Computed values

| compound | space group | system | functional | result | measured |
|---|---|---|---|---|---|
| Ti4In2SiO | P-3m1 | - | DFT (PBEsol) | cell volume per atom 16.1 Å3/atom | - |
| beta-Li3PO4 | - | +0.8% uniaxial strain along [001] | DFT (PBE) | length of lattice vector a 6.136 Å; length of lattice vector b 5.268 Å; c-axis length 4.937 Å; crystal density 2.410 g/cc; average nearest-neighbor distance 1.707 Å; distance from lithium to the closest atom in its first coordination shell 1.938 Å | Li3PO4 (Pmn21): a = 6.13, c = 4.87 Å (powder X-ray diffraction, on the paper's own axes); unstrained Li3PO4 (lithiophosphate, Pmn21): density 2.46 g/cm³ (measured specific gravity) |
| BeVMn | Ama2 | +1% biaxial strain in the (001) plane | DFT (PBEsol) | length of lattice vector a 7.348 Å; length of lattice vector b 7.758 Å; c-axis length 4.441 Å; crystal density 6.029 g/cc; average nearest-neighbor distance 2.319 Å; distance from manganese to the closest atom in its first coordination shell 2.198 Å | - |
| Ba2CoTaO6 | P4/mmm | at 12 GPa | DFT (PBEsol) | cell volume per atom 11.9 Å3/atom | - |